DFT results

1. Ga5P4As [I-4]: r²SCAN volume 20.7 Å³/atom
2. Cs2MgPbSe2S2 [C2]: TASK electron effective mass 2.27 m_e
3. Na2HgSnS3Te [Cm]: HSE06 calculated band gap 1.56 eV
4. CoCN2 [P63/mmc]: PBEsol density of states within about 0.2 eV of the Fermi level 0.357 states/eV per atom
5. SrPbCu2O2Se2 [P3m1]: HSE06 density of states within about 0.2 eV of the Fermi level 0.508 states/eV per atom
6. MgPb3S3Se [R3m]: PBEsol calculated smallest direct gap 0.491 eV
7. half-Heusler TiCoSb, (001) plane strained biaxially by +0.8%: GW (G₀W₀@PBE) calculated band gap 1.40 eV
8. PbZnS2 [Pmn21]: HSE06 formation energy -0.70 eV/atom
9. InGa5As5Sb [P3m1]: r²SCAN+SOC formation energy -0.36 eV/atom
10. ZrTi3Si4 [Cm], +1% uniaxial strain parallel to [100]: MACE-MPA-0 (machine-learned potential) lowest optical phonon at the zone centre (negative if imaginary) 127.2 cm⁻¹
11. Y2NiMg [P4/mmm]: PBEsol density of states within about 0.2 eV of the Fermi level 0.713 states/eV per atom, shear modulus (Hill average) 27.62 GPa, Young's modulus (Hill average) 71.25 GPa, elastic constant C11 115.2 GPa, elastic constant C12 33.83 GPa, elastic constant C13 42.58 GPa
12. MgS2 [Pa-3], -2% biaxial strain in the (001) plane: vdW-DF3-opt2 calculated band gap 2.26 eV
13. MgHfZn [I4mm]: HSE06 elastic Debye temperature 295.3 K
14. InGaB2As3Sb [Cm]: HSE06 formation energy 0.05 eV/atom
15. Te [P3121], +1% axial strain along [0001] at fixed cross-section: HSE06 calculated band gap 0.94 eV [experiment: unstrained Te (P3221): band gap 0.33 eV]
16. BaAl2PtAu [I4mm]: r²SCAN resistivity at 300 K 29.7 μΩ cm